DFT results

compound & space group & case & theory & result & expt. \\
\hline
orthorhombic C4Hf5P & Immm & - & PBEsol & volume 13.3 Å3/atom & - \\
Mo2InGaO8 & Imm2 & at 2.5 GPa & HSE06 & largest local magnetic moment (spin contribution) 1.052 μ_B & - \\
orthorhombic BaCoPb3Sr & Fddd & - & PBE & largest local magnetic moment (spin contribution) 1.420 μ_B & - \\
tetragonal Cu2Si4VZr & P4mm & - & PET-OMat-S (machine-learned potential) & volume 14.2 Å3/atom & - \\
cubic AlPtTcTi & F-43m & - & r²SCAN & volume 14.4 Å3/atom & - \\
rhombohedral Au2GaRuSc4 & R-3m & - & HSE06 & volume 18.5 Å3/atom & - \\
Cd2Zn3S2Te3 & R3m & -2% biaxial strain in the (0001) plane & Stillinger-Weber (force field) & volume 26.1 Å3/atom & - \\
MnP-type palladium monogermanide & - & (001)-plane biaxial strain: -3.6% & PBEsol & volume 15.4 Å3/atom & unstrained PdGe (Pnma): volume = 15.75 Å³/atom (diffraction) \\
SrLa2Te2F4 & I4/mmm & -1% uniaxial strain along [001] & HSE06 & calculated bandgap 1.37 eV & - \\
rhombohedral potassium hexaiodotellurate & R-3 & - & r2SCAN+D3(BJ) & G_Hill 3.85 GPa; Hill-averaged Young's modulus 10.50 GPa; single-crystal elastic constant C11 19.17 GPa; single-crystal elastic constant C12 10.60 GPa; single-crystal elastic constant C13 9.51 GPa & - \\
tetragonal molybdenum disilicide & P4/mmm & fixed FeSi2 cell & WC & average DOS within approximately ±0.2 eV of the Fermi level 0.654 states/eV per atom; ⟨v_F⟩ 3.772 10⁵ m/s & - \\
tetragonal Hg2LiTe4Tl & I-42m & - & r2SCANh & calculated bandgap 0.85 eV & - \\